DFT results

VPtSi (space group No. 62) / DFT (LDA) (remark: not the ground state) / net spin moment 0.11 μB/atom
Au2CrO2 (space group P-3m1), -0.5% biaxial strain in the (0001) plane / DFT-PBEsol (remark: doubtful: the k-mesh, or the interpolation on it, may be too coarse) / net spin moment 0.54 μB/atom
HfNb2V3N6 (space group No. 149) / DFT-HSE06 (remark: doubtful) / net spin moment 0.07 μB/atom
TiCo2Ge (space group No. 225) / mTASK / net spin moment 0.50 μB/atom; vs measured: saturation moment per atom = 0.485 μB (L2_1 Heusler, 5 K, SQUID magnetometry)
iron(IV) fluoride (FeF4) (space group No. 65), +1.5% [100] uniaxial strain / MS0 (remark: not the ground state) / net spin moment 0.00 μB/atom
Ba2LaRuO6 (space group No. 2), +1% biaxial strain in (100), no Poisson relaxation / TASK (remark: not the ground state) / net spin moment 0.30 μB/atom
PtNi5 (space group No. 187), +0.75% biaxial strain parallel to (0001) / DFT-r2SCAN / net spin moment 0.68 μB/atom
KFeI4 (space group No. 81) / TASK / net spin moment 0.00 μB/atom